Calculated properties

| Crystal | Case | experimental value | Theory | Result |
|---|---|---|---|---|
| 6H-ZnS | P = 1.5 GPa | ZnS (10-layer polytype, P63mc) at ambient pressure: volume = 19.76 Å³/atom (diffraction) | AM05 | cell volume per atom 19.0 Å³ per atom |
| B3 MgTe | - | a = 6.42 Å (zincblende); MgTe (wurtzite, P63mc): density = 3.85 g/cm³ | DFT-r2SCAN | unit-cell parameter a 6.460 Å; mass per unit volume 3.742 g cm⁻³; avg. NN distance rNN 2.797 Å; minimum first-shell coordination distance d_min of Te 2.797 Å; longest Te–X distance (X = first-shell neighbor) 2.797 Å |